According to PBEsol, Zn3Mo [P4/mmm] has an electronic DOS in a window of about ±0.2 eV centered on the Fermi energy of 0.468 states/eV per atom, a Fermi velocity averaged over the Fermi surface of 5.225 10⁵ m/s, an isotropically averaged Drude plasma energy of 6.142 eV, an intraband plasma frequency ωp (E ∥ ab) of 6.501 eV, an intraband plasma frequency ωp (E ∥ c) of 5.350 eV and an orientation-averaged ρλ product of 8.827 10⁻¹⁶ Ω m². According to PBEsol, Ba2La2AsP [Imma] has an average volume per atom of 30.7 Å³/atom. At the PBEsol level, SnHgCuNaSe4 [I-4] (+2.4% biaxial strain parallel to (110), zero out-of-plane strain) shows a minimum optical phonon frequency ω_min at the Γ point (imaginary modes negative) of 34.58 1/cm. At the HSE06 level, Zn2Sr [I4_1/amd] shows an average volume per atom of 26.5 Å³/atom. Measurements on Zn2Sr (Imma) find a volume of 24.28 Å³/atom (diffraction). At the PBEsol level, Ta2GaC MAX phase [P63/mmc] (+2.4% uniaxial strain along [1-100], other dimensions held) shows an electronic DOS in a window of about ±0.2 eV centered on the Fermi energy of 0.403 states/eV per atom, an energy relative to the unstrained structure of 8.310 meV/atom and a uniaxial stress (tension positive) of 7.824 GPa. According to PBEsol, NiIr2 [P-3m1] has a bulk modulus B0 of 333 GPa. At the PET-OMat-S (machine-learned potential) level, PdCoNb [Imm2] (remark: doubtful: the cell and its end members may not have kept one structure) shows a ΔE_mix vs. Immm NbPd2 and Immm NbCo2 of 42.30 meV/atom. At the PBEsol level, SrCaBi2F10 [C2] shows a hole effective mass mh* harmonically averaged over directions of 2.185 m_0 and a maximum zone-centre phonon frequency ω_max of the modelled cell of 423.3 1/cm.